Computed values

* monoclinic MnSe4Sn (space group C2/m, No. 12): r2SCAN+rVV10 magnetic moment 0.49 μB/atom
* hexagonal Co5Mo (space group P-62m, No. 189): r2SCAN (remark: doubtful) magnetic moment 1.11 μB/atom
* rhombohedral LaNi7Y (space group R3m, No. 160): r2SCAN+rVV10 magnetic moment 0.19 μB/atom
* USiS (space group P4/nmm), (100) surface, 9.3 Å film: r2SCAN magnetic moment 0.72 μB/atom
* HfFe4Ge6 (space group I-42m), (100) surface, 9.1 Å film: r2SCAN (remark: doubtful) magnetic moment 0.24 μB/atom
* (0 0 1) tetragonal protactinium(IV) chloride surface (space group I41/amd, No. 141), d_slab = 13.1 Å: PBEsol magnetic moment 0.20 μB/atom
* rhombohedral Se6VZr2 (space group R-3, No. 148): rVV10 magnetic moment 0.13 μB/atom
* TiMn2Al (space group Fm-3m), (110) surface, 6.2 Å film: PBEsol (remark: doubtful) magnetic moment 0.92 μB/atom
* tetragonal N2TeU2 (space group I4/mmm, No. 139): r2SCAN+SOC magnetic moment 0.75 μB/atom
* monoclinic CrS6Sb2 (space group C2/m, No. 12), 2D form, thickness 1 layer: HSE06 magnetic moment 0.23 μB/atom
* (11-20) trigonal BaFeO6Te surface (space group P312, No. 149), d_slab = 7.6 Å: HSE06 magnetic moment 0.44 μB/atom
* monoclinic B8FeMn7 (space group Cm, No. 8): r2SCAN magnetic moment 1.00 μB/atom
* PtNi4 (space group I4/m): HISS magnetic moment 0.75 μB/atom
* (0 1 0) orthorhombic Co6FeGa5 surface (space group Cmmm, No. 65), d_slab = 6.0 Å: r2SCAN magnetic moment 0.71 μB/atom
* (1 0 0) tetragonal Al2GaMn surface (space group I4/mmm, No. 139), d_slab = 3.7 Å: r2SCAN (remark: doubtful: the cell's symmetry or starting geometry may have kept it from a lower structure) magnetic moment 0.38 μB/atom
* EuCoO3 (space group Pnma): HLE17 magnetic moment 1.60 μB/atom
* monoclinic MnSe3Sn4Te2 (space group Cm, No. 8): revTPSS magnetic moment 0.50 μB/atom
* (0 1 0) monoclinic KO6Pb2Ru surface (space group P21/c, No. 14), d_slab = 9.4 Å: HSEsol magnetic moment 0.17 μB/atom
* orthorhombic FeIr4Ru (space group Pmmm, No. 47): HSE03 magnetic moment 0.47 μB/atom
* Ir2NiO6 (space group P42/mnm), (100) surface, 4.4 Å film: LDA magnetic moment 0.12 μB/atom
* NiAu2Ag3Pd6In3 (space group Cm): PBEsol magnetic moment 0.02 μB/atom
* Mn2Fe2PtNi (space group Amm2): PBEsol (remark: doubtful) magnetic moment 0.20 μB/atom
* orthorhombic O3VZn (space group Cmcm, No. 63): HSEsol magnetic moment 0.20 μB/atom
* tetragonal Ge2Ir2Tb (space group P4/nmm, No. 129): TM magnetic moment 1.21 μB/atom
* CoCrP2 (space group Pmc21), (010) surface, 11.5 Å film: PBEsol magnetic moment 0.19 μB/atom
* V2Pd3 (space group I4/mmm), (110) surface, 7.6 Å film: PBEsol magnetic moment 0.26 μB/atom
* TiMn2O6 (space group P-31m), (10-10) surface, 8.3 Å film: r2SCAN+rVV10 (remark: not the ground state) magnetic moment 0.67 μB/atom
* inverse Heusler CoFe2Ge: HSE06 magnetic moment 1.71 μB/atom [lab value: saturation moment per atom = 1.25 μB (polycrystal, 5 K, SQUID magnetometry at 5 T)]
* Rh4Co (space group R-3m), (10-11) surface, 4.6 Å film: BEEF-vdW magnetic moment 0.51 μB/atom
* trigonal Co3FeNi8 (space group P-31m, No. 162): PBEsol+SOC magnetic moment 1.05 μB/atom
* orthorhombic MnS2Se2Y2 (space group Imma, No. 74): TASK (remark: doubtful: the differences between the cells may be largely numerical noise or rounding) magnetic moment 0.71 μB/atom
* (0 1 0) orthorhombic Cu2FePt3 surface (space group Cmmm, No. 65), d_slab = 5.8 Å: r2SCAN magnetic moment 0.76 μB/atom